Simulation summary

When B4AlNP4 in R3m is calculated with r2SCAN meta-GGA, the calculated density is 2.985 g cm⁻³, the mean distance to the closest neighbouring atom is 1.883 Å, the unit cell dimension a is 3.188 Å, the c-axis lattice parameter is 39.45 Å and the first-shell ⟨d⟩ at the B site is 1.929 Å. We ran DFT (PBE) on Hf2Si2SO7 in Cm (remark: doubtful) and found that its mh* (harmonic average over directions) is 1.611 mₑ. When HfGeSi in Fdd2 (1.5 GPa) is calculated with DFT-LDA, the mean density of states in a window of roughly ±0.2 eV centred on EF is 0.317 states/eV per atom. When α-Si3N4 (biaxially strained by -1% in the (0001) plane) is calculated with PBE+D3, the calculated energy band gap is 4.8 eV. In experiments on unstrained Si3N4 (P31c), the optical gap is 5.6 eV (powder, diffuse reflectance edge). We ran MACE-MPA-0 (machine-learned potential) on CdHgTe2 in R3m and found that its cell volume per atom is 37 Å³ per atom. We ran GFN1-xTB (tight binding) on Mo3WSe8 in Pmm2 (biaxially strained by -3.6% in the (010) plane) (remark: doubtful: it relaxed to a cell whose proportions differ from the given one's by over 8%) and found that its energy relative to the unstrained structure is 28.00 meV atom⁻¹ and its average in-plane normal stress (+ tensile, − compressive) is -6.686 GPa. We ran DFT (PBE) on NiPdGe2 in Pmn2_1 (ε_[001] = +0.5%, uniaxial) and found that its unit cell dimension a is 3.557 Å, its unit-cell parameter b is 5.613 Å, its c-axis lattice parameter is 6.115 Å, its calculated density is 8.441 g cm⁻³, its mean distance to the closest neighbouring atom is 2.440 Å and its minimum first-shell distance around Ni is 2.450 Å. When Al2Sc2YN5 in R3m is calculated with DFT (PBEsol), the calculated Eg^dir is 1.248 eV. When B1 LiBr is calculated with r2SCAN meta-GGA, the Hill-averaged Poisson ratio is 0.228, the polycrystalline longitudinal sound velocity is 3.912 km/s, the polycrystalline transverse sound velocity is 2.323 km/s and the Debye temperature from elastic constants is 278.7 K. As measured, it has a Poisson's ratio of 0.253 (rock salt, 295 K, Hill average of single-crystal elastic constants, ultrasonic pulse), a longitudinal speed of sound of 3.622 km/s (NaCl structure, polycrystal, derived from elastic constants and density, VRH average), a transverse speed of sound of 2.083 km/s (rock salt, 295 K, Hill average of single-crystal elastic constants, ultrasonic pulse) and a Debye temperature of 244 K (300 K, from elastic constants, elastic origin inferred). We ran DFT-LDA on In4Sb3P in P-43m and found that its cell volume per atom is 31 Å³ per atom. When Al2MgS2Se2 in I4_1md (biaxially strained by +2.4% in the (001) plane) is calculated with PET-OMAD-S (machine-learned potential), the energy relative to the unstrained structure is 4.782 meV atom⁻¹ and the average in-plane normal stress (+ tensile, − compressive) is 1.515 GPa. We ran HSE06 hybrid DFT on Sc2GaN3 in P-3m1 and found that its calculated energy band gap is 1.9 eV. When Ga3Au2Ir2Si3 in Pm is calculated with DFT (PBE), the calculated energy band gap is 0.0 eV. When InS in C2/m is calculated with revPBE+D3(BJ), the lowest optical-branch frequency at the BZ center (negative for an imaginary mode) is 49.55 cm-1. We ran DFT (PBEsol) on TaMo2TiS8 in P3m1 (remark: doubtful: it includes the strain energy of another functional's geometry) and found that its ΔHf is -1.1 eV atom⁻¹. We ran HSE06@PBE on AlB3As4 in Imm2 and found that its calculated Eg^dir is 1.326 eV. When NiFeRu2 in C2/m is calculated with PW91, the mean density of states in a window of roughly ±0.2 eV centred on EF is 1.119 states/eV per atom, the average Fermi velocity is 3.622 10⁵ m/s, the near-EF spin polarization is -3.62 % and the maximum atom-resolved spin moment is 2.335 μ_B. When BaAs2 in P6/mmm is calculated with r²SCAN+D3(BJ), the mean density of states in a window of roughly ±0.2 eV centred on EF is 0.453 states/eV per atom and the average Fermi velocity is 3.870 10⁵ m/s. When GeSc2Se2Te2 in C2 is calculated with DFT (PBEsol) (remark: doubtful: the gap is so narrow that the bands may be inverted), the mh* (harmonic average over directions) is 0.273 mₑ. We ran r2SCAN meta-GGA on PbVO3 in P4mm (+0.75% biaxial strain in the (001) plane) (remark: doubtful) and found that its CBM effective mass is 4.38 mₑ. We ran MACE-MPA-0 (machine-learned potential) on HfCe3O8 in P4/mmm and found that its cell volume per atom is 13 Å³ per atom. When BiSbSeTe2 in Imm2 (ε_[100] = +1.5%, uniaxial) is calculated with DFT (PBE), the distance from antimony to the furthest atom in its first coordination sphere is 3.339 Å and the ⟨ε⊥⟩ is -0.699 %. We ran r2SCAN meta-GGA on Al2PSb in P3m1 and found that its ΔHf is -0.4 eV atom⁻¹. When Ni9Pt2Fe in P4/mmm (biaxially strained by +3% in the (110) plane) is calculated with DFT (PBEsol), the cell volume per atom is 12 Å³ per atom.